Calculated properties

We ran Boltzmann equation in r²SCAN+rVV10 on Sc2GeTe4 [C2/m, monoclinic] (temperature: 300) and found that its mean lattice thermal conductivity in r2SCAN with dispersion forces at 300 K is 1.46 W/(m K), its lattice thermal conductivity in its worst direction at 300 K by the Boltzmann equation in r2SCAN is 1.08 W/(m K), its ratio of the best direction's lattice thermal conductivity to the worst's at 300 K by the Boltzmann equation in r2SCAN is 1.79, its mean width of the phonons, as a share of their frequency, at 300 K by the Boltzmann equation in r2SCAN is 4.13 % and its share of the lattice thermal conductivity that is tunnelling between modes at 300 K by the Boltzmann equation in r2SCAN is 12.04 %. We ran Boltzmann equation in r²SCAN+rVV10 on Cd4BeTe5 [Imm2] (temperature: 300) and found that its mean lattice thermal conductivity in r2SCAN with dispersion forces at 300 K is 3.23 W/(m K), its lattice thermal conductivity in its worst direction at 300 K by the Boltzmann equation in r2SCAN is 2.85 W/(m K), its ratio of the best direction's lattice thermal conductivity to the worst's at 300 K by the Boltzmann equation in r2SCAN is 1.29, its mean width of the phonons, as a share of their frequency, at 300 K by the Boltzmann equation in r2SCAN is 1.93 % and its share of the lattice thermal conductivity that is tunnelling between modes at 300 K by the Boltzmann equation in r2SCAN is 2.83 %. We ran Boltzmann equation in r²SCAN+rVV10 on ordered Mg0.5Hg0.5Se [I-42d, tetragonal] (temperature: 300) and found that its mean lattice thermal conductivity in r2SCAN with dispersion forces at 300 K is 0.653 W/(m K), its lattice thermal conductivity in its worst direction at 300 K by the Boltzmann equation in r2SCAN is 0.61 W/(m K), its ratio of the best direction's lattice thermal conductivity to the worst's at 300 K by the Boltzmann equation in r2SCAN is 1.20, its mean width of the phonons, as a share of their frequency, at 300 K by the Boltzmann equation in r2SCAN is 5.90 % and its share of the lattice thermal conductivity that is tunnelling between modes at 300 K by the Boltzmann equation in r2SCAN is 18.12 %. When ZnCu2SiTe2S2 [P1, triclinic] (temperature: 300) is calculated with Boltzmann equation in r²SCAN+rVV10, the mean lattice thermal conductivity in r2SCAN with dispersion forces at 300 K is 6.3 W/(m K), the lattice thermal conductivity in its worst direction at 300 K by the Boltzmann equation in r2SCAN is 5.87 W/(m K), the ratio of the best direction's lattice thermal conductivity to the worst's at 300 K by the Boltzmann equation in r2SCAN is 1.13, the mean width of the phonons, as a share of their frequency, at 300 K by the Boltzmann equation in r2SCAN is 2.09 % and the share of the lattice thermal conductivity that is tunnelling between modes at 300 K by the Boltzmann equation in r2SCAN is 1.13 %. We ran Boltzmann equation in r²SCAN+rVV10 on ordered Mg0.5Cd0.5Se [Pna2_1, orthorhombic] (temperature: 300) and found that its mean lattice thermal conductivity in r2SCAN with dispersion forces at 300 K is 4.19 W/(m K), its lattice thermal conductivity in its worst direction at 300 K by the Boltzmann equation in r2SCAN is 3.87 W/(m K), its ratio of the best direction's lattice thermal conductivity to the worst's at 300 K by the Boltzmann equation in r2SCAN is 1.20, its mean width of the phonons, as a share of their frequency, at 300 K by the Boltzmann equation in r2SCAN is 1.21 % and its share of the lattice thermal conductivity that is tunnelling between modes at 300 K by the Boltzmann equation in r2SCAN is 2.35 %. We ran Boltzmann equation in r²SCAN+rVV10 on ordered Hg0.25Zn0.75Te [I-42m, tetragonal] (temperature: 300) and found that its mean lattice thermal conductivity in r2SCAN with dispersion forces at 300 K is 2.82 W/(m K), its lattice thermal conductivity in its worst direction at 300 K by the Boltzmann equation in r2SCAN is 2.56 W/(m K), its ratio of the best direction's lattice thermal conductivity to the worst's at 300 K by the Boltzmann equation in r2SCAN is 1.15, its mean width of the phonons, as a share of their frequency, at 300 K by the Boltzmann equation in r2SCAN is 1.76 % and its share of the lattice thermal conductivity that is tunnelling between modes at 300 K by the Boltzmann equation in r2SCAN is 2.99 %. When GdSbTe3 [Pnma, orthorhombic] (temperature: 300) is calculated with Boltzmann equation in r²SCAN+rVV10 (remark: without scattering by spins), the mean lattice thermal conductivity in r2SCAN with dispersion forces at 300 K is 1.13 W/(m K), the lattice thermal conductivity in its worst direction at 300 K by the Boltzmann equation in r2SCAN is 0.68 W/(m K) and the ratio of the best direction's lattice thermal conductivity to the worst's at 300 K by the Boltzmann equation in r2SCAN is 2.57. We ran Boltzmann equation in r²SCAN+rVV10 on Cd3Te2S [Cmc2_1, orthorhombic] (temperature: 300) and found that its mean lattice thermal conductivity in r2SCAN with dispersion forces at 300 K is 2.91 W/(m K), its lattice thermal conductivity in its worst direction at 300 K by the Boltzmann equation in r2SCAN is 2.81 W/(m K), its ratio of the best direction's lattice thermal conductivity to the worst's at 300 K by the Boltzmann equation in r2SCAN is 1.09, its mean width of the phonons, as a share of their frequency, at 300 K by the Boltzmann equation in r2SCAN is 2.37 % and its share of the lattice thermal conductivity that is tunnelling between modes at 300 K by the Boltzmann equation in r2SCAN is 3.17 %. We ran Boltzmann equation in r²SCAN+rVV10 on ordered Cd0.8Zn0.2Te [I-4, tetragonal] (temperature: 300) and found that its mean lattice thermal conductivity in r2SCAN with dispersion forces at 300 K is 4.06 W/(m K), its lattice thermal conductivity in its worst direction at 300 K by the Boltzmann equation in r2SCAN is 3.68 W/(m K), its ratio of the best direction's lattice thermal conductivity to the worst's at 300 K by the Boltzmann equation in r2SCAN is 1.16, its mean width of the phonons, as a share of their frequency, at 300 K by the Boltzmann equation in r2SCAN is 2.14 % and its share of the lattice thermal conductivity that is tunnelling between modes at 300 K by the Boltzmann equation in r2SCAN is 2.90 %. We ran Boltzmann equation in r²SCAN+rVV10 on lithium magnesium fluoride (Li2MgF4) [P4_122, tetragonal] (temperature: 300) and found that its mean lattice thermal conductivity in r2SCAN with dispersion forces at 300 K is 5.29 W/(m K), its lattice thermal conductivity in its worst direction at 300 K by the Boltzmann equation in r2SCAN is 5.11 W/(m K), its ratio of the best direction's lattice thermal conductivity to the worst's at 300 K by the Boltzmann equation in r2SCAN is 1.11, its mean width of the phonons, as a share of their frequency, at 300 K by the Boltzmann equation in r2SCAN is 2.72 % and its share of the lattice thermal conductivity that is tunnelling between modes at 300 K by the Boltzmann equation in r2SCAN is 15.60 %. When stannite-type ZnCu2GeTe4 (temperature: 300) is calculated with Boltzmann equation in r²SCAN+rVV10 (remark: without scattering by electrons), the mean lattice thermal conductivity in r2SCAN with dispersion forces at 300 K is 10.79 W/(m K), the lattice thermal conductivity in its worst direction at 300 K by the Boltzmann equation in r2SCAN is 9.75 W/(m K) and the ratio of the best direction's lattice thermal conductivity to the worst's at 300 K by the Boltzmann equation in r2SCAN is 1.16. Experimentally, it has a thermal conductivity of 3.8 W/(m K) (295 K, less the electrons' part, room-temperature lattice conductivity). When Cd2AsI [I-42d, tetragonal] (temperature: 300) is calculated with Boltzmann equation in r²SCAN+rVV10, the mean lattice thermal conductivity in r2SCAN with dispersion forces at 300 K is 0.70 W/(m K), the lattice thermal conductivity in its worst direction at 300 K by the Boltzmann equation in r2SCAN is 0.68 W/(m K), the ratio of the best direction's lattice thermal conductivity to the worst's at 300 K by the Boltzmann equation in r2SCAN is 1.02, the mean width of the phonons, as a share of their frequency, at 300 K by the Boltzmann equation in r2SCAN is 6.10 % and the share of the lattice thermal conductivity that is tunnelling between modes at 300 K by the Boltzmann equation in r2SCAN is 17.00 %.